crystal  symmetry  case  functional  result  experimental value
orthorhombic MgMnSn4  Fmmm, No. 69  Cu incorporated on the Mn sublattice (Cu(Mn)), on 1 of 4 sublattice sites  GGA-PBEsol  unit-cell edge length a 9.471 Å; b-axis length 9.503 Å; c 11.42 Å; average distance from the impurity site to the 10 nearest atoms 2.870 Å; lattice volume change on a per-atom basis 0.201 %  -
tetragonal Hf2FeIn  P4/mmm, No. 123  -  r²SCAN  unit-cell edge length a 3.040 Å; c 7.991 Å; theoretical density 11.87 g/cc; average nearest-neighbor distance 2.777 Å; shortest interatomic distance 2.689 Å  -
hexagonal Mg7Sb  P-6m2, No. 187  Ag incorporated on the Mg sublattice (Ag(Mg)) (site 2 of 3), on 1 of 42 sublattice sites  r²SCAN  unit-cell edge length a 6.257 Å; c 5.318 Å; average distance from the impurity site to the 12 nearest atoms 3.155 Å; lattice volume change on a per-atom basis -0.387 %  -
monoclinic Na2ZrSe3  C2/m, No. 12  -  GGA-PBEsol  unit-cell edge length a 6.886 Å; b-axis length 11.95 Å; c 7.215 Å; theoretical density 4.421 g/cc; average nearest-neighbor distance 2.752 Å; β (conventional cell) 108.8 degrees  a = 6.952, b = 12.01, c = 7.257 Å (single crystal, single-crystal X-ray diffraction, on the paper's own axes)